Simulation summary

Experiment gives InN (P63mc) a volume of 15.39 Å³/atom (diffraction). rock-salt InN (space group Fm-3m) was studied in r2SCAN+rVV10, where its volume equals 12.5 Å³ per atom. Ga5AlP4As2 (space group Cm) (-4.5% biaxial strain in the (100) plane) was studied in GFN1-xTB (tight binding), where its volume equals 21.5 Å³ per atom. monoclinic WTa3C4 (space group C2/c) (+0.8% uniaxial strain parallel to [100]) was studied in LDA, where its volume equals 10.7 Å³ per atom. orthorhombic PbCdTi2 (space group Pmmm) ((001) biaxial strain, ε = -0.75%) was studied in r2SCAN+rVV10, where its volume equals 19.0 Å³ per atom. orthorhombic AgLiS2 (space group Pnnm) (+1.5% uniaxial strain parallel to [001]) was studied in GGA-PBEsol, where its volume equals 18.0 Å³ per atom. Within GGA-PBEsol, Al4Sb3P (space group P-43m) (-3% biaxial strain in the (001) plane) is found to have a volume of 26.0 Å³ per atom. Measurements on Ru (P63/mmc) find a volume of 13.55 Å³/atom (diffraction). Within LDA, face-centered cubic Ru is found to have a volume of 13.2 Å³ per atom. Experimentally, unstrained Lu2O3 (I213) has a volume of 13.94 Å³/atom (diffraction). Within GGA-PBE, hexagonal Lu2O3 (-0.8% uniaxial strain parallel to [0001]) is found to have a volume of 12.6 Å³ per atom. Measurements on unstrained NiMg2 (P6222) find a volume of 17.17 Å³/atom (diffraction). hexagonal NiMg2 ((10-10) biaxial strain, ε = +1.2%) was studied in GGA-PBEsol, where its volume equals 16.9 Å³ per atom. tetragonal Ni2PtCo9 (space group P4/mmm) ((001) biaxial strain, ε = +1.5%) was studied in GGA-PBEsol, where its volume equals 10.9 Å³ per atom. In the lab, ZnO (P63mc) shows a volume of 11.90 Å³/atom (298 K, diffraction). Within rev-vdW-DF2, cubic ZnO (space group F-43m) is found to have a volume of 12.1 Å³ per atom. Cu2IrGa (space group Fm-3m) (at 10 GPa) was studied in GGA-PBEsol, where its volume equals 12.3 Å³ per atom. monoclinic SbGaSe2Te (space group Cm) was studied in PBE+D3(BJ), where its volume equals 25.4 Å³ per atom. monoclinic ordered GeS0.25Se0.5Te0.25 (space group Pm) (+1.5% uniaxial strain parallel to [100]) was studied in r2SCAN+rVV10, where its volume equals 24.5 Å³ per atom. Within GGA-PBEsol, tetragonal ordered PbZr0.5Ti0.5O3 (space group P4/mmm) is found to have a volume of 13.1 Å³ per atom. Within GGA-PBE, orthorhombic Al9Fe3Er2 (space group Cmcm) is found to have a volume of 15.9 Å³ per atom.